Experiment gives Li3Bi (Fm-3m) a density of 5.06 g/cm³. At the PBE level, Li<sub>3</sub>Bi in I4/m shows a density ρ of 4.04 g/cm³, an E<sub>compound</sub> − E<sub>competing</sub> phases of 95 meV per atom and a cohesive energy E<sub>c</sub> of 2.29 eV/atom. At the r2SCAN level, TiBe5 in P6/mmm shows a formation energy of -0.21 eV/atom. At the r2SCAN level, Gd2NiPt in Amm2 shows a density ρ of 10.90 g/cm³, an E<sub>compound</sub> − E<sub>competing</sub> phases of -1 meV per atom, a cohesive energy E<sub>c</sub> of 5.39 eV/atom and a total DOS at the Fermi energy of 0.63 per eV per atom. According to r2SCAN, AgBS<sub>3</sub> in Pna2<sub>1</sub> has a mean atomic volume of 18.4 Å³ per atom. At the HSE06 level, AgLuTe2 in R3m shows a calculated electronic band gap of 1.43 eV. At the r2SCAN level, YWO4Cl in C2/m shows a mean atomic volume of 17.4 Å³ per atom. At the r2SCAN+rVV10 level, Zn<sub>3</sub>MnSe<sub>4</sub> in P-43m shows a net magnetization of 0.00 μ_B/atom. At the r2SCAN level, Na<sub>5</sub>CoO<sub>2</sub>S in P4/mmm shows a net magnetization of 0.00 μ_B/atom. According to r2SCAN, Rb<sub>2</sub>NaMnF<sub>6</sub> in I4/mmm has a calculated electronic band gap of 1.13 eV. At the G0W0 from r2SCAN level, Li2BaSrH6 in Fm-3m shows a calculated difference between the direct and fundamental G0W0 band gaps without excitonic effects of 0.00 eV. According to PBE, Cu<sub>3</sub>VWO<sub>7</sub> in R3m has a calculated minimum direct band gap of 1.93 eV. Measurements on RbGeBr3 (Pna21) find a volume of 34.80 Å³/atom (diffraction). According to r2SCAN+rVV10, RbGeBr<sub>3</sub> in R3m has a mean atomic volume of 33.7 Å³ per atom.